Simulation summary

At the PET-MAD-S 1.6 (machine-learned potential) level, diamond-cubic Ge [Fd-3m] (at 8 GPa) shows a volume of 21 Å^3/atom. In the lab, Ge (Fd-3m) at ambient pressure shows a volume of 22.63 Å³/atom (diffraction).
According to DFT-PBEsol, GeSc2S2Te2 [I-4m2] has a volume of 24 Å^3/atom.